Computed values

DFT (LDA) gives SnGe3 (space group P-4m2, No. 115) an elastic Debye temperature of 311.8 K.
DFT-PBE gives Ru2PtAg (space group P3m1) (+1.5% biaxial strain in the (0001) plane) a density of states within about 0.4 eV of the Fermi level of 0.732 states/eV per atom.
SevenNet-0+D3(BJ) (machine-learned potential) gives HgZnI4 (space group P-4m2, No. 115) (-2.4% uniaxial strain along [100]) an energy relative to the unstrained cell of 1.699 meV/atom and a uniaxial stress, positive in tension of -0.599 GPa.
rSCAN gives Te2TiO6 (space group P21/c, No. 14) a calculated band gap of 3.2 eV.
HSE06@PBE predicts that MoWTe4 (space group P-6m2, No. 187) (+0.8% biaxial strain in the (0001) plane) has a calculated band gap of 1.1 eV.
DFT-PBEsol predicts that Ga3InSb4 (space group P3m1, No. 156) has a lattice constant a of 4.382 Å, a lattice constant c of 14.45 Å, a density of 5.604 g/cm³, a mean distance to the nearest neighbour of 2.672 Å, a shortest distance from Ga to its first shell of neighbours of 2.650 Å and a longest distance from Ga to its first shell of neighbours of 2.671 Å.
DFT-PBE gives ZrBaTe3 (space group P63/mmc, No. 194) a density of 5.780 g/cm³, a mean distance to the nearest neighbour of 3.109 Å, a lattice constant a of 7.809 Å, a lattice constant c of 6.652 Å and a mean distance from the Te site to its 2 nearest neighbours of 2.910 Å.
SevenNet-l3i5 (machine-learned potential) gives InSc2Y2N5 (space group R3m, No. 160) a volume of 13 Å³ per atom.
DFT-PBE predicts that C15 Pt2Na (space group Fd-3m, No. 227) (at 2.5 GPa) has a density of states within about 0.2 eV of the Fermi level of 0.400 states/eV per atom.
DFT-PBEsol gives MgGeN2 (space group R3m, No. 160) (remark: doubtful: the gap is so narrow that the bands may be crossed or inverted) a calculated band gap of 0.1 eV. When MgGeN2 (Pna21) is measured, the band gap is 4.28 eV (film, optical transmittance).
mBJ predicts that InGa2AlSb4 (space group Cm) (at 4.5 GPa) has a calculated band gap of 0.9 eV.
PET-OMAD-S (machine-learned potential) gives MoZrO6 (space group Pmm2, No. 25) (-3% biaxial strain in the (100) plane) a volume of 15 Å³ per atom.